Simulation summary

| Formula | Symmetry | Theory | Cell volume per atom [A^3/atom] | lab value |
|---|---|---|---|---|
| Ti4Fe2Ga5 | P2/m | r²SCAN | 15.1 | - |
| Sr2RhTeO6 | C2/m | r²SCAN | 13.8 | - |
| Cu3RuO6 | R-3 | r²SCAN | 10.1 | - |
| Ti2VGa3 | Immm | r²SCAN | 15.7 | - |
| LiSrIBr2 | P21/m | r2SCAN+rVV10 | 35.6 | - |
| RbScGeCl6 | P312 | r2SCAN+rVV10 | 30.4 | - |
| ScHfAu | C2/m | r²SCAN | 20.6 | - |
| Sc2Te | Immm | r²SCAN | 24.2 | - |
| Pd14GaTe | Amm2 | r²SCAN | 15.3 | - |
| Cs2HgPo | Fm-3m | r2SCAN+rVV10 | 45.3 | - |
| La2Mg6Zn3 | P-62m | r²SCAN | 24.3 | - |
| Sr2Cu4GaSi3 | P-4m2 | r²SCAN | 17.5 | - |
| brownmillerite Sr2Fe2O5 | Pbcm | r2SCAN+U | 13.6 | Sr2Fe2O5 (Ima2): volume 13.57 Å³/atom (diffraction) |
| AgTaF6 | C2/m | r²SCAN | 16.2 | AgTaF6 (P42/mcm): volume 14.98 Å³/atom (diffraction) |
| Fr2OsO2F4 | C2/m | r²SCAN | 20.0 | - |
| YCoSi3 | Cmmm | r²SCAN | 16.2 | - |
| V2Mn4GeSi | P4/mmm | r²SCAN | 13.5 | - |
| SrAcPd2 | Amm2 | r²SCAN | 27.7 | - |
| MgTi2MnIr2Al2 | P-4m2 | r²SCAN | 14.8 | - |
| ScSi | Pnma | r²SCAN | 18.1 | - |
| CdGaAsS | R3m | r²SCAN | 23.9 | - |
| Y7Ga3N2 | Cmmm | r²SCAN | 21.9 | - |
| La3SnO | C2/m | r2SCAN+rVV10 | 27.7 | - |
| NaFeVS3 | P21/m | r²SCAN | 19.6 | - |
| Ba2CrN3 | Cmce | r²SCAN | 18.0 | - |
| MnFeGa | Pnma | r²SCAN | 13.2 | - |
| CrP2S6 | R3 | r2SCAN+rVV10 | 20.7 | - |
| InGaSn2S5 | Cmc21 | r2SCAN+rVV10 | 22.8 | - |
| C10H8Cl4N2Re | Pc | r2SCAN+rVV10 | 12.8 | - |
| Ca3AgAu3 | Imm2 | r²SCAN | 24.6 | - |
| TaNbCrFe | F-43m | r²SCAN | 14.4 | - |
| CdAl2B28 | P1 | r²SCAN | 7.9 | - |